Simulation summary

With r2SCAN+rVV10, we obtain for TlInF2 [Imma] a highest zone-center phonon frequency of the computed cell of 285.2 cm⁻¹.

With r2SCAN meta-GGA, we obtain for ordered Sr0.5Ca0.5AgZnSi2 [C222] an E_form of -0.34 eV/atom.

With PBE0, we obtain for CsRbLi2S2 [P4mm] a calculated band-gap energy of 4.40 eV.

Calculations on Zr3Co4Zn [R-3m] with r2SCAN meta-GGA yield a volume of 15.1 Å^3/atom.

With r2SCAN meta-GGA, we obtain for FeNi3Al4 [P4/mmm] (-1.2% isotropic strain within the (100) plane) a lattice parameter c of 11.25 angstrom, a density of 6.101 g/cc, a mean nearest-neighbour distance of 2.455 angstrom, a minimum distance from Fe to its nearest neighbors of 2.433 angstrom, a longest Fe bond length in the first coordination shell of 2.433 angstrom and a (100) out-of-plane strain of 1.530 %.

Calculations on Tl3In5S4 [P3m1] with SCAN+rVV10 yield a volume of 27.0 Å^3/atom.

Calculations on ordered Ba0.5Sr0.5SeO3 [R-3] with rMS-RPBEl yield a calculated Eg (direct) of 4.738 eV.

With HSE06 hybrid DFT, we obtain for ordered Ga0.5In0.5As0.25Sb0.75 [R3m] an E_form of -0.21 eV/atom.

With r2SCAN meta-GGA, we obtain for ordered AlSb0.25As0.75 [P2_1] a conduction-band effective mass of 0.08 m0.

With MACE-MPA-0 (machine-learned potential), we obtain for Au2HgSiS3Se [Cm] a volume of 25.2 Å^3/atom.

Calculations on γ-GaSe [R3m] (ε_[11-20] = +1.6%, uniaxial) with PET-MAD-S 1.6+D3(BJ) (machine-learned potential) yield a volume of 24.6 Å^3/atom. When unstrained GaSe (P63/mmc) is measured, the volume is 24.13 Å³/atom (diffraction).

Calculations on Ba2SrMgS4 [P2/m] with evGW@r2SCAN yield a calculated Eg (direct) of 3.931 eV.

Calculations on ordered MgZn0.25Cd0.75Ga [P-43m] with PET-OMAD-S (machine-learned potential) yield a bulk modulus B of 48 GPa.

With PET-MAD-S 1.6 (machine-learned potential), we obtain for ordered In0.625Al0.375As [R3m] an E_form of -0.44 eV/atom.

Calculations on B2Al2NAs3 [C2] with SCAN yield a calculated band-gap energy of 0.27 eV.

With rVV10, we obtain for ZrVSe3Te [P3m1] an E_form of -0.86 eV/atom.

Calculations on RbCu3SSe [P3m1] with HSE03 yield a conduction-band effective mass of 0.56 m0.

With DFT-LDA, we obtain for Nb2W2C3 [Imm2] (remark: doubtful: it includes the strain energy of another functional's geometry) an E_form of -0.28 eV/atom.

With DFT (PBEsol), we obtain for PbIn2S2Te2 [R3m] (remark: doubtful: it includes the strain energy of another functional's geometry) an E_form of -0.32 eV/atom.

Calculations on SrEuAu2P2 [Imm2] with r2SCAN meta-GGA yield a net magnetization of 1.17 μ_B/atom.

Calculations on Cs2ZnI3Cl [Immm] with r2SCAN meta-GGA (remark: without LO-TO splitting) yield an ω_max(Γ) of 128 cm⁻¹.

With LDA+SOC, we obtain for HfNbC2 [R-3m] (+3% isotropic strain within the (11-20) plane) a mean carrier speed at the Fermi energy of 5.880 10⁵ m/s.

Calculations on ordered Cd0.5Zn0.5Se0.5Te0.5 [I2_12_12_1] (at a pressure of 8 GPa) with HSE06 hybrid DFT yield a unit-cell edge length a of 5.927 angstrom, a length of lattice vector b of 5.943 angstrom, a lattice parameter c of 11.58 angstrom, a density of 6.259 g/cc, a mean nearest-neighbour distance of 2.477 angstrom and a minimum distance from Cd to its nearest neighbors of 2.585 angstrom.

With DFT (PBEsol), we obtain for BeO [P6_3/m] (remark: without LO-TO splitting) an ω_max(Γ) of 1045 cm⁻¹. When BeO (bromellite, P63mc) is measured, the highest zone-centre phonon is 1097 cm⁻¹ (Raman).